With DFT (PBEsol), we obtain for a (100)-oriented surface of Pu2Ni2Sn (space group P4/mbm) (10.6 Å film) (remark: not the ground state) a calculated bandgap of 0.00 eV.
With hybrid DFT (HSE06), we obtain for Mn2AlGaGe2 (space group Imma) a net magnetization of 1.24 Bohr magnetons per atom.
With DFT (r2SCAN), we obtain for a (100)-oriented surface of ZrNbGa (space group P4/nmm) (9.6 Å film) a surface energy γ of 2.22 J/m^2.
With DFT (PBEsol), we obtain for a (001)-oriented surface of FeAl (space group Imma) (8.2 Å film) a net magnetization of 0.95 Bohr magnetons per atom.
Calculations on Sr2AsBr (space group I41/amd) with hybrid DFT (HSE06) yield a theoretical density of 4.154 g/cm3, a mean nearest-neighbour distance of 3.071 Å, an a-axis length of 6.294 Å, a length of lattice vector c of 13.32 Å and an average distance between As and its 6 nearest neighbours of 3.120 Å.
With SCAN+rVV10, we obtain for YF3 (space group P-3c1) (remark: doubtful: it includes the strain energy of another functional's geometry) a formation enthalpy of -4.55 eV per atom. When YF3 (Pnma) is measured, the formation enthalpy is -1720.8 kJ/mol, or -4.4587 eV/atom.
Calculations on a (11-20)-oriented surface of MnFePdNi (space group P3m1) (7.7 Å film) with DFT (PBEsol) (remark: doubtful) yield a surface energy γ of 2.41 J/m^2.
Calculations on CsNa2TaSe2S2 (space group Fmm2) with DFT (PBEsol) yield a volume per atom of 29.6 Å³ per atom.
Calculations on Ge2CSn3Si2 (space group Cm) with DFT (r2SCAN) yield an E_mix (ref. Ge3Sn3Si2 and C3Sn3Si2, both Cm) of 56.36 meV/atom.
With DFT (r2SCAN), we obtain for a neutral H interstitial in K2LiBO3 (space group C2) (28-atom cell) a net spin magnetic moment per cell of 1 μB and a largest on-site spin moment of 0.110 μB.
Calculations on a (110)-oriented surface of Sc4AgCu (space group P4/mmm) (9.1 Å film) with DFT (r2SCAN) (remark: doubtful) yield a net magnetization of 0.13 Bohr magnetons per atom.
With MVS, we obtain for the (10-10) surface of ZrTa2 (space group P63/mmc) (14.4 Å film) an E_vac − EF of 3.95 eV.
With DFT (PBEsol), we obtain for a (100) film of YNi2Sb2 (about 9 Å thick (on the ordered crystal's own axes), with Cu for the outermost Ni) a DOS within ~0.2 eV of EF of 0.543 states/eV per atom.
Calculations on Ca2Zn4Ga3Si (space group P-4m2) with r2SCAN+SOC yield a DOS within ~0.4 eV of EF of 0.286 states/eV per atom.
Calculations on a neutral vacant Li site (Va_Li) (12-fold site) in Li7AuN2 (space group Cmmm) (40-atom cell) with DFT (r2SCAN) yield a net spin magnetic moment per cell of 1 μB and a largest on-site spin moment of 0.424 μB.
With PBEsol+SOC, we obtain for a (110)-oriented surface of TiTa2 (space group I4/mmm) (11.6 Å film) a DOS within ~0.2 eV of EF of 1.629 states/eV per atom.
With hybrid DFT (HSE06), we obtain for a neutral vacant Ga site (Va_Ga) (next to 6 Ag, 5 Ga and 1 Zn) in Ag6ZnGa5 (space group C2/m) (36-atom cell, from the pure elements) (remark: doubtful: it includes the strain energy of another functional's geometry) a defect formation energy of 0.43 eV.
Calculations on a substitutional Sc impurity at the Hf site (Sc_Hf) in HfPtSi (space group Pnma) (1 in 8) with hybrid DFT (HSE06) yield a substitutional energy of -0.15 eV.
Calculations on a substitutional Sn impurity at the Al site (Sn_Al) in YSc2Al (space group P4mm) (1 in 8) with DFT (r2SCAN) yield an a-axis length of 3.378 Å, a length of lattice vector c of 8.592 Å, an average nearest-neighbor distance at the 12-coordinate dopant site of 3.210 Å and a change in cell volume per atom of 0.628 %.
With DFT (r2SCAN), we obtain for a (110)-oriented surface of TiWN (space group I41md) (8.9 Å film) a DOS within ~0.2 eV of EF of 0.710 states/eV per atom.
Calculations on SrMnSi (space group P4/nmm) with DFT (r2SCAN) (remark: doubtful: it includes the strain energy of another functional's geometry) yield a formation enthalpy of -0.32 eV per atom.
With vdW-DF2, we obtain for SrTaIr (space group P4/nmm) a DOS within ~0.2 eV of EF of 0.726 states/eV per atom.
With hybrid DFT (HSE06), we obtain for the (10-10) surface of K2HfH6 (space group P-62m) (21.7 Å film) an ionization energy of 4.51 eV.
Calculations on a (110) film of Y3ZnGa2 (about 10 Å thick) with DFT (r2SCAN) yield a DOS within ~0.2 eV of EF of 0.619 states/eV per atom.
With MACE-MPA-0 (machine-learned potential), we obtain for a (110)-oriented surface of AuCu2 (space group I4/mmm) (8.6 Å film) a surface energy γ of 0.94 J/m^2.
With r2SCAN+rVV10, we obtain for Nb3VCr2Co2 (space group I4mm) (remark: doubtful: a missing or small moment may come from starting with too little spin, or none) a formation enthalpy of 0.09 eV per atom.
Calculations on Zr6GeBi2 (space group P-62m) with DFT (PBEsol) yield a stiffness matrix element C33 of 172.2 GPa, a stiffness matrix element C44 of 62.69 GPa, an isotropic Poisson ratio (VRH) of 0.297, a longitudinal sound speed in the polycrystalline material of 4.653 km s⁻¹, a speed of sound (shear waves, polycrystal) of 2.500 km s⁻¹ and a θD from elastic constants of 296.4 K.
With DFT (PBEsol), we obtain for Bi2SbTe (space group R-3m) a stiffness matrix element C13 of 50.31 GPa, a stiffness matrix element C33 of 54.89 GPa, a stiffness matrix element C44 of 37.84 GPa, an isotropic Poisson ratio (VRH) of 0.362, a longitudinal sound speed in the polycrystalline material of 2.986 km s⁻¹ and a speed of sound (shear waves, polycrystal) of 1.390 km s⁻¹.
Calculations on CsIn3 (space group F222) with DFT (PBEsol) yield a DOS within ~0.4 eV of EF of 0.216 states/eV per atom.
With SCAN, we obtain for NaAcPo2 (space group R-3m) a calculated minimum direct band gap of 2.103 eV.
With rev-vdW-DF2, we obtain for a neutral Ge-on-Te antisite in Sc10Ge3Te3 (space group P-62m) (32-atom cell) a DOS within ~0.4 eV of EF of 0.827 states/eV per atom.
With hybrid DFT (HSE06), we obtain for Ag4SiO4 (space group P42/n) an a-axis length of 7.372 Å, a length of lattice vector c of 5.025 Å, a theoretical density of 6.367 g/cm3, a mean nearest-neighbour distance of 1.855 Å and a minimum distance between any two atoms of 1.638 Å. Measurements on it find a = 7.317, c = 4.96 Å (diffraction).